Er2 Ge1 I2 (R-3m, #166) was studied in optB86b-vdW, where its density ρ equals 7.02 g/cm^3 and its ΔE vs. competing phases equals -47 meV/atom.

Within r²SCAN+rVV10, Ni2 Se1 Ta1 Te1 (Pnma, #62) is found to have a magnetization M of 0.00 μ_B/atom.

Within r²SCAN, alpha-ZnP₂ is found to have a calculated bandgap energy of 1.64 eV. As measured, it has a band gap of 2.22 eV (4.2 K, indirect absorption edge).

Within r²SCAN+rVV10, F6 K3 La1 (Ia-3, #206) is found to have a magnetization M of 0.00 μ_B/atom.